Simulation summary

BLYP run on NaB15 (Imma) finished: lattice constant a = 5.877 Å, lattice constant b = 10.321 Å, lattice constant c = 8.512 Å [measured: a = 5.847, b = 10.298, c = 8.415 Å (diffraction, on the paper's own axes)]